{"compound": "diphosphorus trisulfide", "space_group": "Pnma", "method": "HSE12", "theoretical Eg^dir [eV]": 1.824}
{"compound": "magnesium gallium lead nitride MgGa₂PbN₄", "space_group": "I4̄2m", "method": "GGA-PBEsol", "B0 [GPa]": 143}
{"compound": "InAl4N5", "space_group": "I-4", "method": "evGW0@r2SCAN", "theoretical band gap [eV]": 4.55, "expt.": "Al0.8In0.2N (alloy, P63mc): band gap = 4.24 eV (film, along c, 300 K, spectroscopic ellipsometry)"}
{"compound": "Ba2ZrPbO6", "space_group": "Fm-3m", "method": "GGA-PBEsol", "volume per atom [A^3/atom]": 15.1}
{"compound": "Bi₃Cs₃SSe₃Te₂", "space_group": "Cm", "method": "optB88-vdW", "CBM effective mass [m0]": 0.18}
{"compound": "Cu₂MgSeSiTe₃", "space_group": "Cm", "method": "GGA-PBEsol", "CBM effective mass [m0]": 0.10}
{"compound": "In2GaAlP4", "space_group": "P3m1", "method": "HSE", "theoretical band gap [eV]": 1.62, "expt.": "Al0.25Ga0.25In0.5P (alloy, F-43m): band gap = 2.25 eV (disordered alloy, at direct-indirect crossover composition)"}
{"compound": "aluminum gallium telluride AlGa₅Te₆", "space_group": "Cm", "method": "rVV10", "heat of formation [eV atom⁻¹]": -0.35}
{"compound": "intermetallic NiAuIn₂", "space_group": "P4/mmm", "system": "at 10 GPa", "method": "r²SCAN", "length of lattice vector a [Å]": 3.056, "lattice constant c [Å]": 6.941, "D_calc [g/cm^3]": 12.43, "mean nearest-neighbour distance [Å]": 2.715, "mean Ni-site bond distance (CN = 8) [Å]": 2.654}
{"compound": "gallium aluminum phosphide GaAl₂P₃", "space_group": "P3m1", "system": "uniaxially strained by -2.4% along [0001]", "method": "GGA-PBEsol", "total energy per atom referenced to zero strain [meV/atom]": 5.656, "σ_uniaxial (tensile > 0) [GPa]": -3.624}
{"compound": "HfS₃SeW", "space_group": "P3m1", "method": "MS2", "electronic density of states near the Fermi level (within about 0.2 eV) [states/eV per atom]": 0.248}
{"compound": "hafnium tin telluride HfSnTe₄", "space_group": "I4̄", "method": "GGA-PBEsol", "B0 [GPa]": 15}
{"compound": "ordered La₃As₁.₅P₀.₅", "space_group": "Cm", "system": "uniaxially strained by +1% along [100]", "method": "SevenNet-0 (machine-learned potential)", "total energy per atom referenced to zero strain [meV/atom]": 0.290, "σ_uniaxial (tensile > 0) [GPa]": 0.295}
{"compound": "As₂GaIn₂P", "space_group": "Cm", "method": "GGA-PBEsol", "θD from the mean sound velocity [K]": 283.0}
{"compound": "Ba₄BrHN₂", "space_group": "R3̄m", "method": "r2SCANh+SOC", "theoretical band gap [eV]": 1.92}
{"compound": "intermetallic Nb₂W₃Mo₄", "space_group": "P3̄m1", "system": "+1% (0001) biaxial strain", "method": "r²SCAN", "remark": "without LO-TO splitting", "ω_max(Γ) [cm⁻¹]": 246}
{"compound": "intermetallic Mo₂Ru", "space_group": "P3̄m1", "method": "PET-MAD-S 1.6 (machine-learned potential)", "heat of formation [eV atom⁻¹]": 0.11}
{"compound": "intermetallic IrPt₃Rh₄", "space_group": "R3̄m", "system": "at 1.5 GPa", "method": "HSE", "lowest optical phonon frequency at Γ (imaginary shown as negative) [cm⁻¹]": 109.4}
{"compound": "intermetallic V₂Pt", "space_group": "Fmmm", "system": "in the V₂Ni lattice", "method": "DFT-LDA", "theoretical band gap [eV]": 0.00}
{"compound": "AlAs₃Ga₄N₂", "space_group": "R3m", "system": "(0001) in-plane biaxial strain of +1%, no out-of-plane cell relaxation", "method": "r²SCAN", "remark": "without LO-TO splitting", "ω_max(Γ) [cm⁻¹]": 685}
{"compound": "Al₄GeSb₂Te", "space_group": "I4̄2m", "method": "HSE", "D_calc [g/cm^3]": 4.076, "mean nearest-neighbour distance [Å]": 2.552, "length of lattice vector a [Å]": 6.080, "lattice constant c [Å]": 12.16, "mean bond length at the Al site for 4-fold coordination [Å]": 2.637}
{"compound": "yttrium scandium silver oxide Y₂ScAg₃O₆", "space_group": "C2/m", "method": "MACE-MPA-0 (machine-learned potential)", "volume per atom [A^3/atom]": 16.2}
{"compound": "MgVI4", "space_group": "P2/m", "method": "PBEsol+SOC", "magnetic moment [μB per atom]": 0.50}
{"compound": "rutile tin(IV) oxide", "system": "uniaxially strained by +1.2% along [100]", "method": "rigid-ion Morse (force field)", "volume per atom [A^3/atom]": 12.0, "expt.": "unstrained SnO2 (P42/mnm): volume = 11.92 Å³/atom (diffraction)"}
{"compound": "NiNbTe", "space_group": "P3m1", "method": "BEEF-vdW", "remark": "without LO-TO splitting", "ω_max(Γ) [cm⁻¹]": 213}
{"compound": "BaYbB2O6", "space_group": "R-3", "method": "GGA-PBEsol", "heat of formation [eV atom⁻¹]": -2.62}
{"compound": "yttrium tungsten oxide Y₆WO₁₂", "space_group": "R3̄", "system": "uniaxially strained by +1.2% along [0001]", "method": "HSE06+BSE", "EB of the lowest-lying direct exciton [eV]": 1.128, "lowest bright exciton energy [eV]": 4.118, "RI at 589 nm (incl. excitons)": 2.154}
{"compound": "gadolinium cesium sodium sulfide Gd₃CsNa₂S₆", "space_group": "C2/m", "method": "GGA-PBEsol", "remark": "without LO-TO splitting", "ω_max(Γ) [cm⁻¹]": 275}
{"compound": "Ag₂GeS₃", "space_group": "Cmc2₁", "method": "GGA-PBEsol", "volume per atom [A^3/atom]": 21.6, "expt.": "volume = 22.06 Å³/atom (diffraction)"}
{"compound": "mercury zinc sulfide HgZn₂S₃", "space_group": "R3m", "method": "GGA-PBEsol", "lowest optical phonon frequency at Γ (imaginary shown as negative) [cm⁻¹]": 31.64}
{"compound": "intermetallic Ti₄NiCu", "space_group": "P4/mmm", "method": "EAM (force field)", "remark": "doubtful: it relaxed to a cell whose proportions differ from the given one's by over 8%", "stiffness matrix element C44 [GPa]": 79.01, "Hill-averaged Poisson ratio": 0.353, "longitudinal wave velocity of the polycrystalline aggregate [km s⁻¹]": 5.414, "aggregate shear-wave velocity VS [km s⁻¹]": 2.578, "θD from the mean sound velocity [K]": 346.0}
{"compound": "CaF2-type cobalt disilicide", "system": "+2% (111) biaxial strain", "method": "r²SCAN", "length of lattice vector a [Å]": 5.362, "D_calc [g/cm^3]": 4.963, "mean nearest-neighbour distance [Å]": 2.300, "minimum first-shell coordination distance d_min of Co [Å]": 2.300, "longest Co–X distance (X = first-shell neighbor) [Å]": 2.329, "lattice strain perpendicular to the (111) planes [%]": -1.371, "expt.": "unstrained CoSi2 (cubic, Fm-3m): density = 4.94 g/cm³ (theoretical density); unstrained CoSi2 (fluorite type, Fm-3m): a = 5.376 Å"}